{"compound": "Cd2SeTe", "space_group": "R3m", "system": "(11-20) surface, 11.1 Å film", "method": "HSE06@PBE", "computed min. direct gap [eV]": 1.884}
{"compound": "(11-20)-oriented AlBN2 surface", "space_group": "No. 160", "system": "8.5 Å thick", "method": "DFT-r2SCAN", "computed min. direct gap [eV]": 3.081}
{"compound": "InGaSe2", "space_group": "No. 164", "system": "atomically thin sheet, 2L", "method": "PBE0@PBE", "computed min. direct gap [eV]": 2.388}
{"compound": "SnPtS4", "space_group": "No. 12", "system": "atomically thin sheet, 2L", "method": "DFT-r2SCAN", "computed min. direct gap [eV]": 1.582}
{"compound": "(010)-oriented NaLi2Sc3N3Cl3 surface", "space_group": "No. 8", "system": "5.0 Å thick", "method": "DFT-r2SCAN", "computed min. direct gap [eV]": 2.500}
{"compound": "zinc-blende InSb", "method": "DFT-r2SCAN", "remark": "doubtful: the gap is so narrow that the bands may be crossed or inverted", "computed min. direct gap [eV]": 0.143, "lab value": "band gap 0.17 eV (zinc blende, 300 K, FTIR transmittance)"}
{"compound": "(110)-oriented thortveitite-type Y2Si2O7 surface", "system": "16.3 Å thick", "method": "PBE0@PBE", "computed min. direct gap [eV]": 6.662}
{"compound": "(010)-oriented HfZrO4 surface", "space_group": "No. 59", "system": "3.6 Å thick", "method": "HSE06@PBE", "computed min. direct gap [eV]": 5.591}
{"compound": "(10-10)-oriented LiGaS2 surface", "space_group": "No. 164", "system": "18.3 Å thick", "method": "HSE06@PBE", "computed min. direct gap [eV]": 2.373, "lab value": "bulk LiGaS2 (Pna21): band gap 3.93 eV (300 K, optical absorption)"}
{"compound": "CaTe", "system": "(110)-oriented film, ~9 Å thick", "method": "DFT-PBEsol", "computed min. direct gap [eV]": 1.712}
{"compound": "(10-10)-oriented Ge3Si surface", "space_group": "No. 186", "system": "hydrogen-terminated film, 3.5 Å thick", "method": "HSE06@PBE", "computed min. direct gap [eV]": 2.370}
{"compound": "Sb2SeTe2", "space_group": "R3m", "system": "sheet, 2 layers", "method": "HSE06@PBE", "computed min. direct gap [eV]": 0.637, "lab value": "bulk Sb2SeTe2 (alloy, R-3m): band gap 0.42 eV (98 K, FTIR)"}
{"compound": "NaBiS2", "space_group": "R-3m", "system": "(11-20) surface, 16.3 Å film", "method": "HSE06@PBE", "computed min. direct gap [eV]": 2.281, "lab value": "NaBiS2 (alloy, Fm-3m): band gap 1.4 eV (nanostructure, optical absorption)"}
{"compound": "SiGe", "space_group": "Ama2", "system": "(100) surface, 3.9 Å film, hydrogen-capped", "method": "PBE0@PBE", "computed min. direct gap [eV]": 3.485}
{"compound": "(100)-oriented Li3PS4 surface", "space_group": "No. 121", "system": "5.5 Å thick", "method": "PBE0@PBE", "computed min. direct gap [eV]": 4.615}
{"compound": "(100)-oriented LiGaSSe surface", "space_group": "No. 31", "system": "9.7 Å thick", "method": "DFT-PBEsol", "computed min. direct gap [eV]": 2.131}
{"compound": "(11-20)-oriented GaAl3N3P surface", "space_group": "No. 156", "system": "6.6 Å thick", "method": "DFT-PBE", "computed min. direct gap [eV]": 1.177}
{"compound": "GeSi3", "space_group": "P3m1", "system": "(11-20) surface, 7.7 Å film, hydrogen-capped", "method": "HSE06@PBE", "computed min. direct gap [eV]": 2.720}
{"compound": "W2Se3Te", "space_group": "No. 12", "system": "atomically thin sheet, 1 monolayer", "method": "HSE06@PBE", "computed min. direct gap [eV]": 1.988}
{"compound": "zinc-blende SiC", "method": "DFT-HSE06", "computed min. direct gap [eV]": 5.747, "lab value": "smallest direct gap 6.0 eV (cubic, 300 K)"}
{"compound": "(11-20)-oriented LaYO3 surface", "space_group": "No. 156", "system": "3.8 Å thick", "method": "HSE06@PBE", "computed min. direct gap [eV]": 4.580}
{"compound": "InGa5As6", "space_group": "No. 157", "method": "HSE06@PBE", "computed min. direct gap [eV]": 0.951}
{"compound": "wurtzite GeC", "method": "HSE06@PBE", "computed min. direct gap [eV]": 3.877}
{"compound": "Sn2GeSe6", "space_group": "No. 162", "system": "atomically thin sheet, 2L", "method": "HSE06@PBE", "computed min. direct gap [eV]": 1.147}
{"compound": "ZrNCl", "space_group": "R-3m", "method": "DFT-HSE06", "computed min. direct gap [eV]": 3.259, "lab value": "smallest direct gap 3.4 eV (at an unstated temperature, by optical absorption)"}
{"compound": "AgCl", "system": "(001) film, about 11 Å thick, with Li for the outermost Ag", "method": "PBE0@PBE", "computed min. direct gap [eV]": 5.673}
{"compound": "HfSSe", "space_group": "P3m1", "system": "sheet, 1 layer", "method": "DFT (LDA)", "computed min. direct gap [eV]": 1.450}
{"compound": "CuPt-ordered InAlP2", "space_group": "R3m", "system": "(11-20) surface, 6.1 Å film", "method": "DFT-HSE06", "computed min. direct gap [eV]": 1.294, "lab value": "In0.5Al0.5P (zincblende random alloy, F-43m): smallest direct gap 2.6 eV (film, low-temperature optical absorption)"}
{"compound": "InGaAsSb", "space_group": "R3m", "system": "(11-20) surface, 4.4 Å film", "method": "DFT-PBEsol", "computed min. direct gap [eV]": 1.606}
{"compound": "GaSe", "space_group": "No. 187", "system": "atomically thin sheet, 1 monolayer", "method": "HSE06@PBE", "computed min. direct gap [eV]": 2.950, "lab value": "bulk GaSe (P-6m2): smallest direct gap 2.13 eV (10 K, quoted from Cingolani 1988)"}
{"compound": "vacancy-ordered double perovskite Cs2SnCl6", "method": "revPBE", "computed min. direct gap [eV]": 2.734, "lab value": "band gap 3.9 eV (vacancy-ordered double perovskite)"}
{"compound": "Hf3ZrS4Se4", "space_group": "No. 156", "method": "DFT (LDA)", "computed min. direct gap [eV]": 0.519}